1. Sn3Pb3Si2 [P3m1]: DFT-LDA (remark: without LO-TO splitting) highest-frequency Γ mode without LO–TO splitting 416 cm^-1
2. GaAlSb2 [Pmn21]: DFT (r2SCAN) (remark: without LO-TO splitting) highest-frequency Γ mode without LO–TO splitting 318 cm^-1
3. Nb1 Ni2 Ti1 Zn2 [P-3m1, no. 164], [1-100] axis strained by +2%, remaining dimensions unchanged: PET-OMat-S (machine-learned potential) (remark: without LO-TO splitting) highest-frequency Γ mode without LO–TO splitting 309 cm^-1
4. Co2 In3 Ti3 [P-62m, no. 189]: MACE-MPA-0 (machine-learned potential) (remark: without LO-TO splitting) highest-frequency Γ mode without LO–TO splitting 219 cm^-1
5. Br1 Na2 O6 Sc1 [R-3, no. 148]: DFT (r2SCAN) (remark: without LO-TO splitting) highest-frequency Γ mode without LO–TO splitting 765 cm^-1
6. Cr3Si-type V3Pt, ε_biax = +0.8% in the (001) plane: hybrid DFT (HSE06) (remark: without LO-TO splitting) highest-frequency Γ mode without LO–TO splitting 284 cm^-1
7. Sr2CdO2ClBr [I4mm]: DFT (PBEsol) (remark: without LO-TO splitting) highest-frequency Γ mode without LO–TO splitting 569 cm^-1
8. Al1 Au1 Cd2 Se4 [I-42m, no. 121], in the unit cell of AgCd2AlSe4: DFT (r2SCAN) (remark: without LO-TO splitting) highest-frequency Γ mode without LO–TO splitting 340 cm^-1
9. Cd1 Mg2 O4 Zn1 [P-42m, no. 111]: SevenNet-0 (machine-learned potential) (remark: without LO-TO splitting) highest-frequency Γ mode without LO–TO splitting 500 cm^-1
10. Mg1 Mn3 S1 Se1 Te2 [Pm, no. 6], in the unit cell of MgCd3SeSTe2: DFT (r2SCAN) (remark: without LO-TO splitting) highest-frequency Γ mode without LO–TO splitting 258 cm^-1
11. ordered AlAs0.5Sb0.5 [P3m1, no. 156]: PET-OMAD-S (machine-learned potential) (remark: without LO-TO splitting) highest-frequency Γ mode without LO–TO splitting 344 cm^-1
12. In1 N3 Sc2 [Immm, no. 71]: DFT (PBEsol) (remark: without LO-TO splitting) highest-frequency Γ mode without LO–TO splitting 547 cm^-1
13. hcp Ru, [11-20] axis strained by +3%, remaining dimensions unchanged: PET-OMAD-S (machine-learned potential) (remark: without LO-TO splitting) highest-frequency Γ mode without LO–TO splitting 249 cm^-1
14. Ba2 In1 O4 [I4/mmm, no. 139]: DFT (PBEsol) (remark: without LO-TO splitting) highest-frequency Γ mode without LO–TO splitting 598 cm^-1
15. Ag1 Cu2 Fr1 Se2 [C2/m, no. 12], ε_biax = -2% in the (010) plane: DFT (r2SCAN) (remark: without LO-TO splitting) highest-frequency Γ mode without LO–TO splitting 326 cm^-1
16. orthorhombic Bi2SiO5 [Cmc21, no. 36], (100) biaxial strain, ε_∥ = -1.5%, ε_⊥ = 0: DFT (r2SCAN) (remark: without LO-TO splitting) highest-frequency Γ mode without LO–TO splitting 1056 cm^-1
17. SnSi3 [P-3m1], at 6 GPa: DFT (PBEsol) (remark: without LO-TO splitting) highest-frequency Γ mode without LO–TO splitting 500 cm^-1
18. S3 Se3 Sn2 Zr1 [P3m1, no. 156], P = 2 GPa: PET-OMAD-S+D3(BJ) (machine-learned potential) (remark: without LO-TO splitting) highest-frequency Γ mode without LO–TO splitting 342 cm^-1
19. Br6 Ge2 Sr1 [C2/m, no. 12]: rVV10 (remark: without LO-TO splitting) highest-frequency Γ mode without LO–TO splitting 174 cm^-1
20. Ga8 Ni3 Pd1 [Pm-3m, no. 221]: MACE-MPA-0 (machine-learned potential) (remark: without LO-TO splitting) highest-frequency Γ mode without LO–TO splitting 217 cm^-1
21. YOF [P4/nmm]: DFT (PBEsol) (remark: without LO-TO splitting) highest-frequency Γ mode without LO–TO splitting 537 cm^-1
22. Cu2 P2 Zr1 [P-3m1, no. 164], [0001] axis strained by +4.5%, remaining dimensions unchanged: DFT-LDA (remark: without LO-TO splitting) highest-frequency Γ mode without LO–TO splitting 337 cm^-1
23. Ba1 In1 Pd1 Sn2 [I4mm, no. 107]: hybrid DFT (HSE06) (remark: without LO-TO splitting) highest-frequency Γ mode without LO–TO splitting 170 cm^-1
24. Cd1 N1 Y3 [Pm-3m, no. 221]: DFT (r2SCAN) (remark: without LO-TO splitting) highest-frequency Γ mode without LO–TO splitting 351 cm^-1
25. ordered K1.5Rb0.5S [P-4m2, no. 115], P = 0.5 GPa: PET-OMat-S (machine-learned potential) (remark: without LO-TO splitting) highest-frequency Γ mode without LO–TO splitting 183 cm^-1
26. Cu1 La2 Li1 O2 S2 [P-4m2, no. 115], ε_biax = -0.8% in the (100) plane: DFT (r2SCAN) (remark: without LO-TO splitting) highest-frequency Γ mode without LO–TO splitting 489 cm^-1
27. alpha-PbO2-type GeO2, shear strain of +3.6% between the [001] and [010] directions: PET-OMAD-S (machine-learned potential) (remark: without LO-TO splitting) highest-frequency Γ mode without LO–TO splitting 782 cm^-1; vs expt.: unstrained GeO2 (rutile-type, P42/mnm): highest zone-centre phonon 873 cm⁻¹ (300 K, micro-Raman spectroscopy)
28. Ba1 La1 Zn4 [F-43m, no. 216]: DFT (PBEsol) (remark: without LO-TO splitting) highest-frequency Γ mode without LO–TO splitting 134 cm^-1
29. C1 N3 Ta2 Ti2 [Pm, no. 6]: DFT (PBEsol) (remark: without LO-TO splitting) highest-frequency Γ mode without LO–TO splitting 684 cm^-1
30. Ag2InAlTe2Se2 [P1]: hybrid DFT (HSE06) (remark: without LO-TO splitting) highest-frequency Γ mode without LO–TO splitting 342 cm^-1
31. Hf2CSn MAX phase, shear strain of +4.5% between the [1-100] and [0001] directions: DFT (PBEsol) (remark: without LO-TO splitting) highest-frequency Γ mode without LO–TO splitting 614 cm^-1
32. C1 Ge3 Si2 [Imm2, no. 44], P = 5 GPa: DFT-LDA (remark: without LO-TO splitting) highest-frequency Γ mode without LO–TO splitting 686 cm^-1